Simulation summary

[r2SCAN meta-GGA] Ag₂AuIn [F4̄3m]: E_f = -0.1 eV/atom
[r2SCAN meta-GGA] Ca₂Au₃InGa₄ [P4̄m2]: bulk modulus B = 79 GPa
[r2SCAN meta-GGA] MgAgAu6 [P-6m2]: absorption cross section per unit volume of a small sphere in water from 400 to 700 nm = 30 μm²/μm³, absorption cross section per unit volume of a small sphere in water from 700 to 1350 nm = 1.8 μm²/μm³
[r2SCAN meta-GGA] La4Rh2Au [I-42d]: plasma frequency ω_p = 1.92 eV, Fermi-surface rms average of v_F = 1.98 ×10⁵ m/s, resistivity–mean free path product (ρλ) = 29.6 ×10⁻¹⁶ Ω m², plasma frequency along the direction where it is lowest = 1.82 eV, maximum plasma frequency = 1.97 eV, resistivity–mean free path product along the best axis = 28.0 ×10⁻¹⁶ Ω m²
[r2SCAN meta-GGA] Sr3CaTi4O12 [C2]: energy separation between the two highest valence bands = 0.00 eV
[r2SCAN meta-GGA] YNi₂RuGa₄ [R3̄m]: 4d orbital population per Y atom (occupied states) = 2.1, normalized first moment of the occupied Y 4d projected density of states about E_F = -2.17 eV, 3d orbital population per Ni atom (occupied states) = 8.9, normalized first moment of the occupied Ni 3d projected density of states about E_F = -2.11 eV, 4d orbital population per Ru atom (occupied states) = 7.6, normalized first moment of the occupied Ru 4d projected density of states about E_F = -2.63 eV
[r²SCAN shifted to the HSE06 gap] BaMgGe [P2₁3]: static index of refraction (electronic only) = 3.78, electronic part of the relative permittivity (ε_el) = 14.3, index of refraction at 589 nm = 4.19, optical absorption edge at 1 μm⁻¹ (direct transitions only) = 1.35 eV, calculated offset of the absorption onset above the band gap = 0.53 eV, optical absorption edge at 10 μm⁻¹ (direct transitions only) = 1.41 eV
[r2SCAN meta-GGA] Cu₂MgSiSe₃S [Cm]: second-order elastic constant C44 = 37.4 GPa, second-order elastic constant C55 = 38.5 GPa, second-order elastic constant C66 = 17.5 GPa, second-order elastic constant C15 = -0.4 GPa, second-order elastic constant C25 = -0.5 GPa, second-order elastic constant C35 = -0.9 GPa
[r²SCAN+rVV10] C₁₂H₁₀CuN₁₂ [P1̄]: effective mass of holes at 11° to the b-axis = 2.7 m0, effective mass of holes at 15° to the bc-plane normal = 7.5 m0
[r²SCAN+rVV10] Zn₅In₂Te₈ [I4̄m2]: in-plane electron effective mass m*_ab = 0.18 m0, electron effective mass along [001] = 0.19 m0
[r2SCAN meta-GGA] TaCoRuIr [Pmmm]: 5d orbital population per Ta atom (occupied states) = 3.9, normalized first moment of the occupied Ta 5d projected density of states about E_F = -3.37 eV, 3d orbital population per Co atom (occupied states) = 7.7, normalized first moment of the occupied Co 3d projected density of states about E_F = -2.13 eV, 4d orbital population per Ru atom (occupied states) = 7.3, normalized first moment of the occupied Ru 4d projected density of states about E_F = -2.79 eV
[r2SCAN meta-GGA] Co₅CuGa₆ [P2/m]: 3d orbital population per Co atom (occupied states) = 8.0, normalized first moment of the occupied Co 3d projected density of states about E_F = -1.99 eV, 3d orbital population per Cu atom (occupied states) = 9.7, normalized first moment of the occupied Cu 3d projected density of states about E_F = -4.10 eV, 4s orbital population per Ga atom (occupied states) = 1.0, normalized first moment of the occupied Ga 4s projected density of states about E_F = -7.90 eV
[r2SCAN meta-GGA] ordered Y₃In₀.₇₅Al₀.₂₅ [P4/mmm]: shear modulus of elasticity = 31.4 GPa, Young's modulus (Y) = 77.6 GPa, Poisson's ratio = 0.24, mass density = 5.21 g/cm3, bulk modulus (K) = 49.0 GPa, universal anisotropy index A^U = 0.06
[r2SCAN meta-GGA] La₂Pt₄Sn₃Ge [P4̄m2]: 5d orbital population per La atom (occupied states) = 2.1, normalized first moment of the occupied La 5d projected density of states about E_F = -2.51 eV, 4f orbital population per La atom (occupied states) = 0.2, normalized first moment of the occupied La 4f projected density of states about E_F = -1.92 eV, 5d orbital population per Pt atom (occupied states) = 9.0, normalized first moment of the occupied Pt 5d projected density of states about E_F = -3.60 eV
[r²SCAN+rVV10] Cs₂SeI₆ [Fm3̄m]: average Bader volume per Cs atom = 38.8 Å3, average Bader volume per Se atom = 18.8 Å3, average Bader volume per I atom = 46.5 Å3
[r2SCAN meta-GGA] Ba2CoAuN [P4/mmm]: absolute local spin moment on Co including SOC = 1.40 μ_B
[r2SCAN meta-GGA] CaMnOSe [Pnma]: c-axis hole effective mass = 2.3 m0, m_h* (∥ a) = 3.6 m0, hole effective mass along [010] = 5.6 m0
[r²SCAN+rVV10] FrLi2Bi [Pmmn]: m_e* (DOS) = 0.13 m0, effective density of states at the conduction band edge at 300 K = 1.2e+18 per cm³, CB1–CB2 separation = 0.91 eV, effective mass of holes = 0.40 m0, density-of-states mass m_d* for holes = 1.3 m0, effective density of states at the valence band edge at 300 K = 3.6e+19 per cm³
[r2SCAN meta-GGA] Nb₄Re [R3̄m]: unscreened Drude ħω_p = 6.27 eV, smallest eigenvalue of the unscreened plasma frequency tensor = 5.81 eV, first (lowest) plasmon energy = 11.99 eV, −ε′/ε″ (633 nm) = 0.16, fraction of incident sunlight absorbed by an opaque specimen = 33 %, T_lum (film thickness 10 nm) = 17 %
[r2SCAN meta-GGA] ZrV3C [Pnma]: shortest V–C bond length = 2.18 Å, shortest Zr–C bond length = 2.48 Å
[r2SCAN meta-GGA] Ba₂SnS₃F₂ [Pnma], 119Sn Mössbauer spectroscopy: isomer shift (IS) at the Sn site relative to CaSnO₃ or SnO₂ = 1.34 mm/s, quadrupole splitting ΔE_Q of Sn = 1.43 mm/s, V_zz(Sn) = -17.2 ×10²¹ V/m², Sn quadrupolar asymmetry parameter η_Q = 0.14
[r²SCAN+U] Ba₂Mn(OH)₆ [P2₁/c]: energy separation to the next valence band of the same spin = 0.61 eV
[r2SCAN meta-GGA] Ca₃Ge₂N₂ [P2₁/m]: absorptive part of the interband relative permittivity at 3 eV = 6.1, absorptive part of the interband relative permittivity at 5 eV = 6.4
[r2SCAN meta-GGA] MgCu₆Al₈ [R3̄]: unscreened Drude ħω_p = 5.24 eV, first (lowest) plasmon energy = 15.86 eV, fraction of incident sunlight absorbed by an opaque specimen = 39 %, T_lum (film thickness 10 nm) = 14 %, width of the photon-energy range with hyperbolic dispersion = 0.00 eV, mean imaginary dielectric constant ε₂ due to interband transitions at wavelengths of 800 to 2500 nm = 23
[r2SCAN meta-GGA] YBO3 [P-1]: shear modulus of elasticity = 60.0 GPa, Young's modulus (Y) = 153 GPa, Poisson's ratio = 0.28, mass density = 4.41 g/cm3, bulk modulus (K) = 90.6 GPa, universal anisotropy index A^U = 2.5; vs observed: YBO3 (monoclinic pseudo-vaterite, C2/c): bulk modulus 164 GPa (high-pressure powder XRD)
[HSE06 hybrid DFT] MnTeO3 [Pnma]: calculated electronic band gap = 4.0 eV
[r2SCAN meta-GGA] Pt3Zn [I4/mmm]: reflectivity for light of wavelength 450 nm = 63 %, reflectivity for light of wavelength 550 nm = 70 %, reflectivity for light of wavelength 633 nm = 69 %, reflectivity for light of wavelength 650 nm = 68 %
[r2SCAN meta-GGA] NbV₅W₆ [Immm]: absorptive part of the interband relative permittivity at 0.5 eV = 53, absorptive part of the interband relative permittivity at 0.75 eV = 31, absorptive part of the interband relative permittivity at 1 eV = 27, absorptive part of the interband relative permittivity at 1.25 eV = 25, absorptive part of the interband relative permittivity at 1.5 eV = 25, absorptive part of the interband relative permittivity at 2 eV = 24
[r2SCAN meta-GGA] La₃B₂N₅ [P2₁/c]: K/G = 1.84, compressional wave velocity = 6.05 km s⁻¹, transverse speed of sound = 3.39 km s⁻¹, average elastic wave velocity v_m = 3.78 km s⁻¹, Debye temperature = 470 K, minimum lattice contribution to the thermal conductivity = 1.2 W/(m·K)
[r²SCAN+U] MnRhIrO₆ [P3̄1c]: V_zz(Mn) = 1.50 ×10²¹ V/m², Mn quadrupolar asymmetry parameter η_Q = 0.00, magnitude of C_Q(Mn) = 12.0 MHz, frequency of the uppermost Mn NQR line = 3.59 MHz, V_zz(O) = -7.66 ×10²¹ V/m², O quadrupolar asymmetry parameter η_Q = 0.17
[r2SCAN meta-GGA] Cu₅Ga [P6̄2m]: absorptive part of the interband relative permittivity at 3 eV = 6.8, absorptive part of the interband relative permittivity at 5 eV = 6.7
[r2SCAN meta-GGA] Cu6GaSn [Pmm2]: calculated electronic band gap = 0.0 eV